Computed values

In2Mg in #65 by PET-OMAD-S (machine-learned potential) → atomic volume 23.8 Å^3/atom
zinc-blende cadmium telluride in #216 by LDA → atomic volume 33.2 Å^3/atom [lab value: volume 34.01 Å³/atom (diffraction)]
Ca2Rh3Ni in R-3m, -1% uniaxial strain along [1-100] by PBEsol → atomic volume 16.5 Å^3/atom
ordered PbZnS1.5Te0.5 in #160 by SOGGA → atomic volume 26.4 Å^3/atom
NbAs2 in C2/m, +3% biaxial strain in the (100) plane by rev-vdW-DF2 → atomic volume 19.4 Å^3/atom [lab value: unstrained NbAs2 (C2/m): volume 18.01 Å³/atom (295 K, diffraction)]
Ta3NbCr2 in P4/mmm by r2SCAN+rVV10 → atomic volume 15.7 Å^3/atom
CdNaKSe2 in #119 by PET-OMAD-S (machine-learned potential) → atomic volume 27.5 Å^3/atom
ordered Hf0.5Zr0.5GeO4 in #65 by PBEsol → atomic volume 11.1 Å^3/atom
LaRh2Si2N in I4/mmm by PBEsol → atomic volume 15.6 Å^3/atom
HgMg6O7 in #139 by r2SCAN → atomic volume 10.4 Å^3/atom
ZnTiO3 in P-1 by BEEF-vdW → atomic volume 14.8 Å^3/atom
InCdSbSe in #160 by PBEsol → atomic volume 31.5 Å^3/atom